First-principles data

SevenNet-l3i5 (machine-learned potential) predicts that Sn2SiGeO8 in Immm, No. 71 has an E_form of -1.8 eV per atom.
r2SCAN meta-GGA predicts that a nanosheet of GeCr2SiSe6 in R3, No. 146 (1 layer) has an electron affinity χ of 4.7 eV.
DFT (PBE) gives a (010)-oriented HfSiO4 surface in Cmmm, No. 65 (12.9 Å film) a theoretical lowest direct bandgap of 1.686 eV.
DFT (PBEsol) gives a (11-20)-oriented RuMo surface in P-6m2, No. 187 (6.8 Å film) a work function of 4.2 eV.
r2SCAN+D3(BJ) predicts that a carbon-on-gallium substitution in β-GaSe (1 in 16) (remark: doubtful: the moment doesn't fit the electron count, so bands are partly filled on this k-mesh) has a total magnetization of the cell of 0.556 Bohr magnetons and a largest local magnetic moment (spin contribution) of 0.118 Bohr magnetons.
DFT-LDA predicts that SnGeSb4Te2S6 in Cm, No. 8 has an E_form of -0.3 eV per atom.
BLYP predicts that Nb3TaN4 in Imm2, No. 44 has a density of states within about 0.2 eV of the Fermi energy of 0.195 states/eV per atom.
PBEsol+D3 gives γ-PbCsBr3 a V/N of 36 Å^3/atom. Experimentally, PbCsBr3 (Pnma) has a volume of 39.66 Å³/atom (293 K, diffraction).
DFT (PBEsol) gives the (001) surface of FePtSi2 in P21 (14.0 Å film) (remark: doubtful) a specific surface energy of 1.9 J m⁻².
DFT (PBE) predicts that a (100) surface slab of ZnMg3O4 (about 8 Å thick, with Cu for the outermost Mg) has an average nearest-neighbor distance ⟨d_NN⟩ of 2.078 angstrom, an out-of-plane distance between the outermost atoms of 6.734 angstrom and a shortest interatomic distance between a substituted site and the remainder of the film of 1.990 angstrom.
PET-OMat-S (machine-learned potential) predicts that Pt4Se4Te3S in P3m1, No. 156 (remark: doubtful: it includes the strain energy of another functional's geometry) has an E_form of -0.4 eV per atom.
MACE-MPA-0 (machine-learned potential) predicts that Ti2N2O in Cmc21, No. 36 has a V/N of 17 Å^3/atom.
SevenNet-l3i5 (machine-learned potential) predicts that HfGe2N4 in R3m, No. 160 has a V/N of 12 Å^3/atom.
DFT-LDA predicts that a (10-10)-oriented wurtzite ZnO surface (5.6 Å film) has an electron affinity χ of 4.7 eV. Experimentally, the (10-10) surface of ZnO (P63mc) has an electron affinity of 4.6 eV ((10-10) face).
PW91 predicts that a (10-10) film of AuCdSn2 (about 12 Å thick (on the ordered crystal's own axes), with Ge for the outermost Sn) (remark: doubtful) has a density of states within about 0.2 eV of the Fermi energy of 0.374 states/eV per atom.
rev-vdW-DF2 gives a nanosheet of 3R-MoS2 (2 layers) a cleavage energy E_cl of 0.5 J m⁻².
PBE0@PBE predicts that Ga3InP3As in Amm2, No. 38 has a theoretical bandgap of 1.8 eV.
r2SCAN meta-GGA predicts that Au substituting for Pt in K2PtC2 in P-3m1 (1 in 6) has a theoretical widest band gap in the vicinity of the Fermi level of 0.881 eV and a theoretical E_LUMO − E_HOMO of 0.000 eV.
DFT (PBEsol) predicts that a phosphorus-on-silicon substitution (next to 3 Ge and 1 Si) in Ge7Si3 in Cm, No. 8 (1 in 9) has a unit-cell parameter a of 6.828 angstrom, a lattice parameter b of 19.69 angstrom, a c of 3.974 angstrom, an average bond length at the dopant site (4 nearest neighbors) of 2.392 angstrom and an atomic volume change ΔΩ/Ω_0 of 0.004 %.
MACE-MPA-0 (machine-learned potential) predicts that Pb3SnCGe3 in Amm2, No. 38 has a modulus of rigidity (Hill average) of 17.10 GPa, a VRH Young's modulus of 46.05 GPa, a maximum zone-centre vibrational frequency of the computational cell of 381.8 cm-1, a polycrystalline Poisson's ratio ν (Hill average) of 0.347, a longitudinal wave velocity of the polycrystalline aggregate of 3.162 km/s and a transverse acoustic velocity v_T in polycrystalline form of 1.531 km/s.
DFT (PBE) gives Ge substituting for Al in CsAlO2 in I41/amd (under -1% of biaxial strain in the (001) plane, 1 in 8) (remark: doubtful: it includes the strain energy of another functional's geometry) a substitution energy E_sub of 5.9 eV.
r2SCAN meta-GGA predicts that Bi substituting for Ge (site 3 of 6) in Sc5Ta5Ge6 in Pm (8.33% Bi) has a density of states within about 0.4 eV of the Fermi energy of 0.551 states/eV per atom.
DFT (PBEsol) predicts that a (010)-oriented SnSi5 surface in Imm2, No. 44 (5.9 Å film, hydrogen-capped) has a slab thickness between the outermost non-H nuclei of 4.169 angstrom and a minimum interatomic distance excluding H atoms of 2.339 angstrom.
DFT (PBE) gives CoCu2Au3In6 in P2/m a density of states within about 0.4 eV of the Fermi energy of 0.433 states/eV per atom and an energy relative to the composition-weighted average of CoAuIn2 and CuAuIn2 in their Cmmm forms of -14.93 meV/atom.